Calculated properties

With PET-OMat-S (machine-learned potential), we obtain for Cd3In3Bi3SeS2 (space group Cm) (remark: without LO-TO splitting) a top optical phonon of 244 cm-1.

With PET-OMat-S (machine-learned potential), we obtain for Sn3Pb3Si2 (space group P3m1, #156) (remark: without LO-TO splitting) a top optical phonon of 389 cm-1.

With SevenNet-0 (machine-learned potential), we obtain for Ga4Al3PAs6 (space group R3m) (remark: without LO-TO splitting) a top optical phonon of 355 cm-1.

With PET-OMAD-S (machine-learned potential), we obtain for PdGa2 (space group Fm-3m) (remark: without LO-TO splitting) a top optical phonon of 181 cm-1.

Calculations on Ni2AuGa (space group Fm-3m, #225) with r²SCAN (remark: without LO-TO splitting) yield a top optical phonon of 212 cm-1.

With BEEF-vdW, we obtain for HgZn2SeTe2 (space group Imm2) (remark: without LO-TO splitting) a top optical phonon of 181 cm-1.

With r²SCAN, we obtain for MgZn4SSe4 (space group R3m, #160) (P = 3 GPa) (remark: without LO-TO splitting) a top optical phonon of 359 cm-1.

With r²SCAN, we obtain for Ba2InO3Br (space group P4/nmm) (remark: without LO-TO splitting) a top optical phonon of 577 cm-1.

Calculations on TiMoInC (space group P6_3mc, #186) with HSE (remark: without LO-TO splitting) yield a top optical phonon of 680 cm-1.

With r2SCAN+D3(BJ)-ATM, we obtain for RbLiGeF6 (space group P312) (remark: without LO-TO splitting) a top optical phonon of 612 cm-1.

With GGA-PBEsol, we obtain for Sn3Ge5 (space group P-4m2) (+0.75% biaxial strain in the (110) plane) (remark: without LO-TO splitting) a top optical phonon of 247 cm-1.

With MACE-MPA-0 (machine-learned potential), we obtain for NbRuPd (space group P6_3/mmc, #194) (remark: without LO-TO splitting) a top optical phonon of 224 cm-1.

Calculations on MgAu2Se4 (space group I4_1/a, #88) with r²SCAN (remark: without LO-TO splitting) yield a top optical phonon of 243 cm-1.

With GGA-PBEsol, we obtain for Hg2SnSiAs4 (space group I-4) (+1% biaxial strain in the (001) plane) (remark: without LO-TO splitting) a top optical phonon of 354 cm-1.

Calculations on strontium aluminum tantalate (Sr2AlTaO6) (space group C2/m, #12) with MACE-MPA-0 (machine-learned potential) (remark: without LO-TO splitting) yield a top optical phonon of 816 cm-1.

Calculations on gallium antimonide-I (shear strain of +1.2% between the [001] and [110] directions) with PET-MAD-S 1.6 (machine-learned potential) (remark: without LO-TO splitting) yield a top optical phonon of 223 cm-1. Measurements on unstrained GaSb (zinc blende, F-43m) find a highest zone-centre phonon of 225.6 cm⁻¹ (Raman scattering).

With GGA-PBEsol, we obtain for Cr2AlB (space group P63/mmc) (-1.6% uniaxial strain along [11-20]) (remark: without LO-TO splitting) a top optical phonon of 736 cm-1.

With GGA-PBEsol, we obtain for Sc4AgAl3 (space group I4/mmm, #139) (remark: without LO-TO splitting) a top optical phonon of 315 cm-1.

With r²SCAN, we obtain for Ti4V (space group I4/m, #87) (remark: without LO-TO splitting) a top optical phonon of 222 cm-1.

With BEEF-vdW, we obtain for MgSiPSb (space group I2_12_12_1, #24) (lattice fixed to that of MgSiPAs) (remark: without LO-TO splitting) a top optical phonon of 490 cm-1.

Calculations on LuMoO4Br (space group P-1, #2) (+1.6% strain applied along the [001] axis) with HSE (remark: without LO-TO splitting) yield a top optical phonon of 987 cm-1.

With r²SCAN, we obtain for Al4P3Sb (space group R3m, #160) (remark: without LO-TO splitting) a top optical phonon of 459 cm-1.

Calculations on SrCuSeF (space group P4/nmm, #129) with r²SCAN (remark: without LO-TO splitting) yield a top optical phonon of 305 cm-1.

With MACE-MPA-0+D3(BJ) (machine-learned potential), we obtain for ZnSc2SnN4 (space group I-4) (remark: without LO-TO splitting) a top optical phonon of 587 cm-1.